Calculated properties

formula  symmetry  system  observed  method  remark  result
BeCs₄As₂  R-3m  -  -  DFT-LDA  -  formation energy -0.45 eV/atom
ordered LiSe₀.₇₅S₀.₂₅  P3m1  -  -  DFT (PBEsol)  -  calculated band gap 0.20 eV
ordered Mg₀.₂₅Zn₁.₇₅SO  Cm  -  -  DFT (PBEsol)  -  calculated band gap 1.03 eV
Nb4B2SnTe  P-6m2  -  -  HSE06 hybrid DFT  -  formation energy -0.57 eV/atom
hexagonal gallium telluride  P6₃/mmc  +2.4% axial strain in the [1-100] direction  -  rVV10  -  density of states within about 0.2 eV of the Fermi level 0.030 states/eV per atom; energy relative to the unstrained cell 3.201 meV/atom; uniaxial stress, positive in tension 1.337 GPa
BaRhSnGe2  I4mm  -  -  MACE-MPA-0 (machine-learned potential)  -  elastic constant C44 30.84 GPa; Poisson's ratio (Hill average) 0.313; longitudinal speed of sound in a polycrystal 3.966 km/s; transverse speed of sound in a polycrystal 2.070 km/s; elastic Debye temperature 240.1 K
Ca2CdTe2S  Immm  on the lattice of Ca2MgTe2S  -  r2SCAN meta-GGA  without LO-TO splitting  highest zone-center phonon frequency 247 cm-1
TaRb₂Cl₃F  Immm  -  -  HSE06 hybrid DFT  without LO-TO splitting  highest zone-center phonon frequency 374 cm-1
TiLaAgO₄  P4/nmm  -  -  DFT (PBEsol)  -  calculated smallest direct gap 1.072 eV
Ti2TaNbN4  I4/mmm  -  -  MACE-MPA-0 (machine-learned potential)  -  elastic constant C44 58.14 GPa; Poisson's ratio (Hill average) 0.331; longitudinal speed of sound in a polycrystal 6.916 km/s; transverse speed of sound in a polycrystal 3.474 km/s; elastic Debye temperature 534.3 K
Ga₂Te₂Se  I4₁md  -  -  vdW-DF3-opt2  -  volume 34.0 Å³/atom
FrRbSe4  C2/m  -  -  HSE06 hybrid DFT  doubtful: it relaxed to a cell whose proportions differ from the given one's by over 8%  calculated band gap 0.00 eV
SnHgK₂Se₄  I-42m  -1.5% (001) biaxial strain  unstrained SnHgK2Se4 (tetragonal): density 5.256 g/cm³ (calculated from X-ray cell); unstrained SnHgK2Se4 (I-42m): a = 8.068, c = 6.95 Å (diffraction)  HSE06 hybrid DFT  -  lattice constant a 8.069 Å; lattice constant c 7.084 Å; density 5.137 g/cm³; mean distance to the nearest neighbour 2.783 Å; shortest distance from Hg to its first shell of neighbours 2.723 Å; longest distance from Hg to its first shell of neighbours 2.723 Å
ordered CdGe₀.₅Si₀.₅Sb₂  I-4  -  -  HSE06 hybrid DFT  -  mean electron effective mass 0.03 m_e
ordered Ag₂ZnSiSe₁.₅S₂.₅  P1  +3% axial strain in the [100] direction  -  GW (G0W0 from r2SCAN)  -  calculated smallest direct gap 2.526 eV
ordered TiP₀.₂₅Sb₀.₇₅  Cmmm  -  -  PET-OMat-S (machine-learned potential)  -  formation energy -0.55 eV/atom
PbZnCs₂Cl₆  Fm-3m  -  -  vdW-DF3-opt1  -  formation energy -1.71 eV/atom
BiScBa₂O₆  R-3  -  -  DFT (PBEsol)  without LO-TO splitting  highest zone-center phonon frequency 698 cm-1
wurtzite magnesium selenide  P6₃mc  (10-10) biaxial strain, ε∥ = -4.5%, ε⊥ = 0  unstrained MgSe (zinc blende, F-43m): band gap 4.05 eV (300 K)  MN12-SX  -  calculated band gap 4.05 eV
PbHgSTe  Pmm2  -  -  PET-OMAD-S (machine-learned potential)  -  formation energy -0.19 eV/atom
Al₂La₂O₂Se₃S  Pmc2₁  -  -  SevenNet-0 (machine-learned potential)  -  shear modulus (Hill average) 25.32 GPa; Young's modulus (Hill average) 67.01 GPa; Poisson's ratio (Hill average) 0.323; longitudinal speed of sound in a polycrystal 4.289 km/s; transverse speed of sound in a polycrystal 2.192 km/s; elastic Debye temperature 269.6 K
BiSbS₂F₂  Pmn2₁  -  -  DD-RSH-CAM  -  calculated band gap 2.56 eV
Cu₅Ge  R32  -  -  PET-OMat-S (machine-learned potential)  -  bulk modulus 127 GPa
In₄SbBi₃  P-43m  -  -  HSE12s  -  calculated band gap 0.00 eV